Simulation summary

As measured, InAs0.5Sb0.5 (alloy, zinc blende, F-43m) has a band gap of 0.11 eV (film, 5 K, magneto-infrared transmission). ordered InAs0.5Sb0.5 [F-43m, #216] was studied in HSE06 hybrid DFT, where its theoretical Eg equals 0.0 eV. C11b AlCr2 [I4/mmm, #139] (at 2 GPa) was studied in HSEsol, where its theoretical Eg equals 0.0 eV. GaBN2 [P-4m2] (-1% uniaxial strain along [110]) was studied in HSE06 hybrid DFT, where its mean transverse normal strain equals 0.244 %. Within r2SCAN meta-GGA, LaBaP2O8 [P-3m1, #164] is found to have a formation energy of -2.9 eV per atom. Within DFT (PBEsol), KAgTlAlS4 [I-4] is found to have a hole effective mass mh* harmonically averaged over directions of 1.201 m₀. Within SCAN+rVV10, Cd7Se3Te4 [R3m, #160] is found to have a theoretical Eg of 0.4 eV. HgPb3SSe3 [Pm, #6] was studied in DFT (PBEsol), where its formation energy equals -0.3 eV per atom. Within r2SCAN meta-GGA, calcium iridium gallium silicide (Ca2Ir4GaSi3) [P-4m2, #115] is found to have a volume per atom of 17 Å^3/atom. Within r2SCAN meta-GGA, Ti6Nb3FeCo2 intermetallic [Cmmm, #65] (remark: doubtful: it includes the strain energy of another functional's geometry) is found to have a formation energy of -0.1 eV per atom. Within MS2, TaCoNiGa intermetallic [F-43m, #216] (remark: doubtful: a missing or small moment may come from starting with too little spin, or none) is found to have a volume per atom of 13 Å^3/atom. Within SevenNet-l3i5 (machine-learned potential), Ni8Ge [I4/mmm] is found to have a lowest zone-center optical phonon frequency (negative if imaginary) of 134.9 1/cm. Within SCAN, TaHf3C2N2 [R-3m, #166] is found to have a DOS within ~0.2 eV of EF of 0.268 states/eV per atom.